| crystal | symmetry | case | theory | result | experiment |
|---|---|---|---|---|---|
| Hf₂WB₆ | #166 | - | GGA-PBE | net magnetic moment μ 0.00 μ_B/atom | - |
| BaRhF₇ | #2 | - | r2SCAN meta-GGA | ρ_calc 4.18 g/cm^3; E_compound − E_competing phases 13 meV/atom; cohesive energy of the solid 4.01 eV per atom | - |
| RbPbBr₃ | #148 | - | r2SCAN meta-GGA | average volume per atom 41.7 Å³ per atom | - |
| NdCrOS | #129 | - | r2SCAN meta-GGA | average volume per atom 17.1 Å³ per atom | - |
| Y2ScGe2 | P4/mbm | - | r2SCAN meta-GGA | ρ_calc 5.33 g/cm^3; E_compound − E_competing phases 36 meV/atom; cohesive energy of the solid 4.93 eV per atom; N(E_F) 0.61 per eV per atom | - |
| PdGa₂S₄ | #136 | - | HSE06 hybrid DFT | theoretical bandgap 2.64 eV | - |
| pyrite-type SiP2 | Pa-3 | no spin | GGA-PBE | average volume per atom 15.8 Å³ per atom | SiP2 (Pa-3): volume 15.28 Å³/atom (diffraction) |
| EuIn₄ | #12 | - | GGA-PBE | maximum on-site magnetic moment 6.87 μ_B; net magnetization 0.58 T; abs((N_↑ − N_↓)/(N_↑ + N_↓)) at E_F 15 %; energy of the lowest non-ferromagnetic order relative to the ferromagnetic state 0.0 meV per magnetic atom | - |
| LiZn₂InSe₄ | #7 | - | G0W0 with the Wannier-Mott model (from r²SCAN) | lowest direct excitonic transition energy from G₀W₀ and the Bethe–Salpeter equation 2.69 eV | - |
| ScCrV2O6 | R3 | start: r²SCAN | DFT (r²SCAN) | E_g (r2SCAN starting point of G0W0) 0.67 eV | - |
| TbAuHg₆ | #225 | - | r2SCAN meta-GGA | ρ_calc 13.69 g/cm^3; E_compound − E_competing phases 186 meV/atom; N(E_F) 0.54 per eV per atom | - |
| Sc3Al | P63/mmc | - | GGA-PBE | ρ_calc 3.08 g/cm^3; E_compound − E_competing phases -6 meV/atom; cohesive energy of the solid 4.22 eV per atom; N(E_F) 1.44 per eV per atom | - |